Simulation summary

When UTaO5 (space group C2/c) is calculated with r2SCAN+U, the maximum magnetic moment on an individual atom is 0.84 μB, the magnetisation μ0M is 0.00 T and the magnetic energy difference ΔE = E_other − EFM (lowest-energy other order) is -2 meV per magnetic atom.
Experimentally, CaUO4 (R-3m) has a formation enthalpy of -2002 kJ/mol. When calcium uranate (space group Fd-3m) is calculated with r2SCAN meta-GGA, the formation enthalpy is -3.29 eV per atom.
When the (010) face of UGeTe4 (space group Cmc2_1) is calculated with r2SCAN+rVV10, the electron affinity χ from a semilocal functional is 4.47 eV and the semilocal ionization energy is 4.91 eV.
When the (120) face of HfZr2O6 (space group Pbca) is calculated with r2SCAN meta-GGA, the surface energy is 1.62 J/m².